DFT results

## trigonal cadmium lead telluride (CdPbTe<sub>2</sub>) [P3m1, No. 156]
RPBE results
volume: 44 Å³ per atom

## orthorhombic Hf<sub>3</sub>ZrCN<sub>3</sub> [Amm2, No. 38]
GGA-PBE results
volume: 12 Å³ per atom

## orthorhombic Gd-Nd-Rh-Ga compound Gd<sub>2</sub>NdRhGa<sub>10</sub> [Pmmm, No. 47]
PBE+U results
volume: 20 Å³ per atom

## Hf4VC5 [R-3m]
SevenNet-l3i5 (machine-learned potential) results
volume: 12 Å³ per atom

## Al6PAs2Sb3 [P3m1], +2.25% biaxial strain in the (0001) plane
r2SCAN meta-GGA results
volume: 27 Å³ per atom

## calomel (mercurous chloride), +1% isotropic strain within the (100) plane
rev-vdW-DF2 results
volume: 28 Å³ per atom
measured: unstrained HgCl (I4/mmm): volume 27.35 Å³/atom (diffraction)

## anatase (titanium dioxide), [001] axis strained uniaxially by +1.2%
GFN1-xTB (tight binding) results
volume: 10 Å³ per atom
measured: unstrained TiO2 (I41/amd): volume 11.37 Å³/atom (298 K, diffraction)

## rhombohedral ruthenium cobalt nickel silicide (Ru<sub>2</sub>CoNiSi<sub>8</sub>) [R3m, No. 160]
GGA-PBEsol results
volume: 14 Å³ per atom

## monoclinic WO3 [P21/c], +1% uniaxial strain along [100]
PET-OMAD-S (machine-learned potential) results
volume: 14 Å³ per atom
measured: unstrained WO3 (P21/c): volume 13.22 Å³/atom (diffraction)

## cubic indium suboxide [Pn-3m, No. 224]
GGA-PBE results
volume: 23 Å³ per atom

## orthorhombic InAlSbAs [Pmm2, No. 25]
GGA-PBEsol results
volume: 28 Å³ per atom

## rhombohedral platinum lead antimonide (Pt<sub>4</sub>Pb<sub>7</sub>Sb) [R3, No. 146]
GGA-PBEsol results
volume: 25 Å³ per atom

## rhombohedral scandium indium nitride (ScInN<sub>2</sub>) [R-3m, No. 166]
r2SCAN meta-GGA results
volume: 12 Å³ per atom

## trigonal MoReS<sub>2</sub>Se<sub>2</sub> [P3m1, No. 156]
DFT-LDA results
volume: 18 Å³ per atom

## hexagonal scandium indium gallium selenide (Sc<sub>2</sub>InGaSe<sub>6</sub>) [P-6m2, No. 187]
GGA-PBEsol results
volume: 25 Å³ per atom

## tetragonal palladium zinc selenide (Pd<sub>5</sub>ZnSe) [P4/mmm, No. 123]
r²SCAN+rVV10 results
volume: 15 Å³ per atom